{"compound": "Cu2HgSiSSe3", "space_group": "Cm", "system": "(010) surface, 4.0 Å film", "method": "HSE", "mean distance to the nearest neighbour [Å]": 2.270, "distance between the film's outermost nuclei [Å]": 3.793, "shortest distance between two atoms [Å]": 2.188}
{"compound": "Ag₂CuAsO₄", "space_group": "P1", "system": "Au_Ag defect (8-fold site), 1 in 10", "method": "MACE-MPA-0 (machine-learned potential)", "substitution energy [eV]": 0.91}
{"compound": "La5Ga4Al", "space_group": "P4/mmm", "system": "(101) surface, 7.3 Å film", "method": "HSE", "density of states within about 0.2 eV of the Fermi level [states/eV per atom]": 0.625}
{"compound": "(100)-oriented TlHfS₂Cl surface", "space_group": "P2₁/m", "system": "16.0 Å film", "method": "revTPSS", "computed band gap [eV]": 1.68}
{"compound": "lithium aluminum selenide (LiAlSe₂)", "space_group": "I-42d", "system": "(110) surface, 6.2 Å film", "method": "r²SCAN", "surface energy [J/m²]": 0.56}
{"compound": "MgLu₂TiO₆", "space_group": "P2₁/c", "system": "Fe_Ti defect, 1 in 4", "method": "HSE", "substitution energy [eV]": 6.18}
{"compound": "(111)-oriented Rb₂ReCl₆ surface", "space_group": "Fm-3m", "system": "17.2 Å film", "method": "HSE", "remark": "not the ground state", "largest spin moment on one atom [μB]": 2.122}
{"compound": "scandium vanadate (ScVO₄)", "space_group": "P2/c", "system": "neutral v_V defect, 48-atom cell", "method": "r2SCAN+D3(BJ)", "computed widest gap near the Fermi level [eV]": 0.696, "computed gap between filled and empty levels [eV]": 0.696, "measured": "undoped ScVO4 (I41/amd): optical gap 3.49 eV (77 K, lowest band of the luminescence excitation spectrum)"}
{"compound": "TiZnIn₂", "space_group": "P4/mmm", "system": "Au_Zn defect, 1 in 8", "method": "r2SCAN+SOC", "remark": "doubtful: it includes the strain energy of another functional's geometry", "substitution energy [eV]": -0.61}
{"compound": "(010)-oriented Ca₂Ni surface", "space_group": "Pnma", "system": "5.9 Å film", "method": "HSE12s", "remark": "doubtful", "density of states within about 0.2 eV of the Fermi level [states/eV per atom]": 0.472}
{"compound": "Zr₂RuPd", "space_group": "P4/mmm", "system": "Co_Ru defect, 1 in 8", "method": "r²SCAN", "lattice constant a [Å]": 3.253, "lattice constant c [Å]": 6.777, "mean distance from the doped site to its 8 nearest neighbours [Å]": 2.826, "change in volume per atom [%]": -0.073}
{"compound": "TaIr", "space_group": "Pmma", "system": "(001) surface, 9.6 Å film", "method": "HSE", "remark": "doubtful: it includes the strain energy of another functional's geometry", "surface energy [J/m²]": 2.46}
{"compound": "(100)-oriented LaPtPdAl₂ surface", "space_group": "P4/nmm", "system": "8.7 Å film", "method": "r2SCAN+SOC", "density of states within about 0.2 eV of the Fermi level [states/eV per atom]": 0.692}
{"compound": "Ta2WPt", "space_group": "Ama2", "method": "PET-OMAD-S (machine-learned potential)", "bulk modulus [GPa]": 247}
{"compound": "α-TeVO4", "space_group": "P21/c", "system": "(001) surface, 18.1 Å film", "method": "HSE12", "largest spin moment on one atom [μB]": 0.839}
{"compound": "(010)-oriented Ca₄AuAgN₂ surface", "space_group": "Amm2", "system": "7.0 Å film", "method": "r²SCAN", "ionization potential [eV]": 3.23}
{"compound": "TaPt₂Se₅Te", "space_group": "Cm", "system": "S_Te defect, 1 in 6", "method": "rev-vdW-DF2", "remark": "doubtful: it includes the strain energy of another functional's geometry", "substitution energy [eV]": -1.16}
{"compound": "Nb2VPt", "space_group": "P42/mmc", "system": "Zr substituting for V, 1 in 8", "method": "GGA-PBEsol", "remark": "doubtful", "density of states within about 0.4 eV of the Fermi level [states/eV per atom]": 1.087, "spin polarisation near the Fermi level [%]": 0.16, "largest spin moment on one atom [μB]": 0.696}
{"compound": "(100)-oriented ZrFe₄Si₂ surface", "space_group": "P4₂/mnm", "system": "6.8 Å film", "method": "HSE", "net moment [μB per atom]": 1.55}
{"compound": "Al5Ge", "space_group": "Cmmm", "system": "neutral B interstitial, 36-atom cell", "method": "r2SCAN+SOC", "density of states within about 0.4 eV of the Fermi level [states/eV per atom]": 0.362}
{"compound": "Li2YO6I", "space_group": "R-3", "system": "(11-20) surface, 10.3 Å film", "method": "r²SCAN", "surface energy [J/m²]": 1.47}
{"compound": "(001)-oriented CaCl2-type platinum(IV) oxide surface", "system": "6.3 Å film", "method": "GGA-PBEsol", "work function [eV]": 5.66}
{"compound": "(110)-oriented V₂MoMn surface", "space_group": "Fm-3m", "system": "8.3 Å film", "method": "HSE", "remark": "doubtful: it includes the strain energy of another functional's geometry", "surface energy [J/m²]": 3.17}
{"compound": "(110)-oriented MoRh₃Al₂ surface", "space_group": "P4/mmm", "system": "4.0 Å film", "method": "MACE-MPA-0 (machine-learned potential)", "surface energy [J/m²]": 2.12}